Simulation summary

formula	symmetry	system	functional	remark	result	experimental value
CsCl-type AgLi	Pm-3m	(110) facet, 8.8-Å-thick slab	PBE	-	computed band gap 0.00 eV	-
ordered Ga0.75Al0.25N	Pm	C_{N} (site 1 of 4), dopant: C, 25%	r2SCAN+D3(BJ)	-	computed widest gap near the Fermi level 1.773 eV; computed gap between filled and empty levels 0.000 eV	Ga0.75Al0.25N (alloy, P63mc): band gap 3.95 eV (film, 106 nm, 300 K, spectroscopic ellipsometry)
rock-salt NaBr	Fm-3m	-	AM05	-	computed smallest direct gap 4.097 eV	band gap 7.5 eV (NaCl structure, approximate value)
CdSb	Pbca	(001) facet, 8.5-Å-thick slab	r2SCAN	doubtful: it includes the strain energy of another functional's geometry	surface energy 0.34 J/m2	-
PtHfSi2	Pmc21	(010) facet, 13.6-Å-thick slab	LDA	-	density of states within about 0.2 eV of the Fermi level 0.594 states/eV per atom	-
ordered Ga0.4Al0.6Sb	Imm2	(100) facet, 4.4-Å-thick slab	r2SCAN	-	ionization energy 5.24 eV	-
LiKTe	P4/nmm	Na_{K}, 1 of 8 replaced	PBEsol	-	computed widest gap near the Fermi level 2.328 eV; computed gap between filled and empty levels 2.328 eV	-
ordered Cd0.5Hg0.5S0.5Se0.5	P3m1	(11-20) facet, 8.4-Å-thick slab	LDA	-	electron affinity 4.72 eV	-